Calculated properties

Q: What does G0W0@r2SCAN give for P2Se2S [Cmc21] (start: r²SCAN)?
A: The lowest direct r2SCAN+G0W0 bandgap is 2.15 eV and the minimum direct gap minus fundamental gap from G0W0 on top of r2SCAN is 0.17 eV.

Task: estimate the r2SCAN+U result for V2Cr3O10 [Cm].
Answer: maximum local magnetic moment 2.24 μ_B, Js 0.64 T and energy by which FM order is favored over the best competing order 4 meV per magnetic atom

Task: estimate the DFT (r2SCAN) result for Cu2PdNi [P4/mmm].
Answer: formation energy per atom 0.01 eV/atom

Task: estimate the r2SCAN+U+rVV10 result for Ti5ScCl12 [P1] (remark: the magnetic order is undecided).
Answer: magnetization M 0.06 μ_B/atom

Task: estimate the r2SCAN+rVV10 result for Cs4MnSe4 [Ama2].
Answer: formation energy per atom -1.16 eV/atom

Task: estimate the r2SCAN+rVV10 result for PaCI [C2/m] (remark: the magnetic order is undecided).
Answer: maximum local magnetic moment 0.30 μ_B, Js 0.00 T, magnitude of the spin polarization at the Fermi level 0.0 % and energy by which FM order is favored over the best competing order -1 meV per magnetic atom

Task: estimate the DFT (PBEsol) result for Be2ScGdSi2 [P-6m2].
Answer: thermal pressure coefficient at 300 K (PBEsol) 2.60 MPa/K

Task: estimate the DFT (r2SCAN) result for AuRbTe [P63/mmc].
Answer: magnetization M 0.00 μ_B/atom

Q: What does AFQMC on cohesion (with the RPA's size correction) give for Be2MgO3 [Cmc21]?
A: The cohesive energy from auxiliary-field quantum Monte Carlo is 5.80 eV/atom and the proportion of the cohesion energy arising from correlation effects is 26 %.

Q: What does hybrid DFT (HSE06) give for BiAgP2Se6 [R-3]?
A: The theoretical energy gap is 2.08 eV.
Experimentally, BiAgP2Se6 (R-3) has a band gap of 1.4 eV (powder, 295 K, diffuse reflectance).

Task: estimate the DFT (PBE) result for LaLiAs [P63/mmc].
Answer: density ρ 5.46 g/cm³, energy relative to the most stable decomposition products -4 meV/atom, atomisation energy per atom 3.98 eV/atom and D(EF) 0.60 per eV per atom

Q: What does r2SCAN+U give for ScFeNa2O4 [P2/m]?
A: The volume is 11.1 Å³ per atom.

Q: What does r2SCAN+U give for Co3Li5O8 [F222]?
A: The maximum local magnetic moment is 0.96 μ_B and the Js is 0.00 T.

Q: What does r2SCAN+rVV10 give for Nb2LaRb2O7Cl [P4/mmm]?
A: The volume is 17.2 Å³ per atom.
Experimentally, Nb2LaRb2O7Cl (P4/mmm) has a volume of 17.33 Å³/atom (diffraction).

Q: What does DFT (r2SCAN) give for ReCrB [Ima2]?
A: The maximum local magnetic moment is 0.97 μ_B, the Js is 0.00 T, the magnitude of the spin polarization at the Fermi level is 0.0 % and the energy by which FM order is favored over the best competing order is -7 meV per magnetic atom.

Task: estimate the r2SCAN+rVV10 result for Mn2BaN2 [P-3m1].
Answer: density ρ 6.31 g/cm³, energy relative to the most stable decomposition products 103 meV/atom, atomisation energy per atom 4.38 eV/atom and D(EF) 0.25 per eV per atom

Q: What does r2SCAN+rVV10 give for USbTe [P4/nmm]?
A: The volume is 28.8 Å³ per atom.
Measurements on it find a volume of 28.15 Å³/atom (diffraction).

Task: estimate the hybrid DFT (HSE06) result for TiCuF6 [P4/mmm].
Answer: theoretical energy gap 1.53 eV

Task: estimate the r2SCAN+U result for La2CuFeO6 [R-3].
Answer: magnetization M 0.30 μ_B/atom

Task: estimate the hybrid DFT (HSE06) result for V3O6H [Cm].
Answer: magnetization M 0.40 μ_B/atom

Task: estimate the r2SCAN+rVV10 result for CuIn3As2Se2 [Pm].
Answer: density ρ 5.67 g/cm³, energy relative to the most stable decomposition products 21 meV/atom and atomisation energy per atom 3.38 eV/atom

Q: What does DFT (r2SCAN) give for Au8BaAs [Immm]?
A: The shear modulus of elasticity is 20 GPa and the Young's modulus E is 55 GPa.

Q: What does a fit to the RPA's screening (on r2SCAN's bands) give for calcite-type GaBO3?
A: The screening wave vector is 1.54 Å⁻¹.

Task: estimate the DFT (r2SCAN) result for LiCaMnH8 [I-4].
Answer: theoretical energy gap 1.99 eV

Task: estimate the DFT (r2SCAN) result for Mn4Rh3Te4 [P-43m].
Answer: volume 20.4 Å³ per atom

Task: estimate the DFT (r2SCAN) result for GaCdLu [P63mc].
Answer: magnetization M 0.00 μ_B/atom

Task: estimate the r2SCAN+rVV10 result for SnTl2Te2 [P1] (treated as non-magnetic).
Answer: theoretical Eg (direct) 0.72 eV

Q: What does r2SCAN+U give for CrCsCl3 [C2/c]?
A: The theoretical Eg (direct) is 1.67 eV.

Task: estimate the DFT (r2SCAN) result for Na4LiAlSe4 [I-4].
Answer: formation energy per atom -1.16 eV/atom

Task: estimate the DFT (r2SCAN) result for LiNaS [P213].
Answer: density ρ 1.68 g/cm³, energy relative to the most stable decomposition products 65 meV/atom and atomisation energy per atom 3.21 eV/atom

Q: What does PBE0 give for Li2CO3 [C2221]?
A: The theoretical Eg (direct) is 8.50 eV, the density ρ is 2.06 g/cm³ and the energy relative to the most stable decomposition products is 15 meV/atom.
In the lab, Li2CO3 (C2/c) shows an optical gap of 7.5 eV (roughly, between 7.1 and 7.6 eV by the onset's assumed shape, at 295 K, by reflection electron energy loss spectroscopy). In the lab, Li2CO3 (monoclinic, C2/c) shows a density of 2.11 g/cm³ (298 K).

Q: What does DFT (r2SCAN) give for V2TaC2 [Cmcm]?
A: The density ρ is 9.42 g/cm³, the energy relative to the most stable decomposition products is 169 meV/atom, the atomisation energy per atom is 7.00 eV/atom and the D(EF) is 0.52 per eV per atom.